Ru3Cu2Si5 (space group R-3m, rhombohedral) by PET-OMat-S (machine-learned potential) → average volume per atom 12.8 Å³ per atom
Na2ZnSnSe4 (space group I-42m, tetragonal) by MS-PBEl → average volume per atom 24.9 Å³ per atom
Nb4Co3Ni3Cu2 (space group Pm, monoclinic), biaxially strained by +0.8% in the (001) plane by PET-MAD-S 1.6 (machine-learned potential) → average volume per atom 12.9 Å³ per atom
V3Nb3Ge2Si (space group P-62m, hexagonal) by DFT-PBEsol → average volume per atom 14.9 Å³ per atom
TiMoCo3Pt3 (space group P-4m2, tetragonal) by DFT-r2SCAN (remark: doubtful) → average volume per atom 13.7 Å³ per atom
Ti2NbCo6Ni3 (space group R3m, rhombohedral) by DFT-r2SCAN → average volume per atom 11.4 Å³ per atom
Y4Ir7Pb6 (space group Im-3m, cubic) by PET-MAD-S 1.6 (machine-learned potential) → average volume per atom 20.5 Å³ per atom
Fe5PtCoNi3 (space group P4mm, tetragonal) by DFT-PBEsol → average volume per atom 11.4 Å³ per atom
Nb6V5Ni (space group Immm, orthorhombic) by SevenNet-0 (machine-learned potential) → average volume per atom 15.6 Å³ per atom
In3Ga2P2Bi3 (space group R3m, rhombohedral) by DFT-PBEsol → average volume per atom 30.2 Å³ per atom
KLaRu2O6 (space group P4/mmm) by DFT-PBEsol → average volume per atom 11.9 Å³ per atom
bcc strontium by DFT-r2SCAN → average volume per atom 55.7 Å³ per atom; vs measured: Sr (Fm-3m): volume = 56.32 Å³/atom (diffraction)
Ba2UMnS6 (space group Fm-3m), +1% uniaxial strain along [110] by DFT-PBEsol → average volume per atom 23.9 Å³ per atom
HgCdSeTe (space group P3m1) by DFT-PBEsol → average volume per atom 31.5 Å³ per atom
B2 CoFe, biaxially strained by +4.5% in the (110) plane by DFT-r2SCAN → average volume per atom 12.2 Å³ per atom; vs measured: unstrained CoFe (Pm-3m): volume = 11.66 Å³/atom (diffraction)
K2TeF2Cl4 (space group I4/mmm) by DFT-r2SCAN → average volume per atom 25.5 Å³ per atom
BaSc2S4O12 (space group P-1, triclinic) by DFT-HSE06 → average volume per atom 15.2 Å³ per atom
La3Cu7Pd2 (space group R-3m) by DFT-r2SCAN → average volume per atom 17.4 Å³ per atom
Ga2AlPTe3 (space group Cm) by DFT-PBEsol → average volume per atom 27.0 Å³ per atom
ordered NaSe0.5S0.5 (space group P63mc, hexagonal) by DFT-r2SCAN → average volume per atom 23.4 Å³ per atom
Rb2NaAuH6 (space group I4/mmm, tetragonal) by TPSSh → average volume per atom 18.1 Å³ per atom
Nb3Ru (space group Cmcm), +1% biaxial strain in the (001) plane by DFT-r2SCAN → average volume per atom 16.9 Å³ per atom
PbSc2ZrO6 (space group R32, rhombohedral) by DFT-r2SCAN → average volume per atom 12.8 Å³ per atom
CsHgTlCl6 (space group P312, trigonal) by DFT-r2SCAN → average volume per atom 35.4 Å³ per atom
Sb (space group Im-3m) by HSEsol → average volume per atom 25.4 Å³ per atom; vs measured: Sb (R-3m): volume = 30.14 Å³/atom (diffraction)
ZnIn2SnP4 (space group Fmm2, orthorhombic) by DFT-r2SCAN → average volume per atom 24.1 Å³ per atom
NiCu7 (space group I4/mmm) by optB86b-vdW → average volume per atom 11.5 Å³ per atom
Ga4Te2SeS (space group R3m, rhombohedral) by DFT (LDA) → average volume per atom 25.2 Å³ per atom
Mg3Y3RhAgCu (space group P-6, hexagonal) by DFT-PBEsol → average volume per atom 21.2 Å³ per atom
neon (space group Im-3m, cubic) by PBEsol+D3(BJ) → average volume per atom 21.9 Å³ per atom
α-tetrafluoromethane, at p = 8 GPa by r2SCAN+D3(BJ) → average volume per atom 9.2 Å³ per atom; vs measured: CF4 (C2/c) at ambient pressure: volume = 13.28 Å³/atom (diffraction)
NaHg2GaS4 (space group Fmm2) by PET-OMat-S (machine-learned potential) → average volume per atom 25.4 Å³ per atom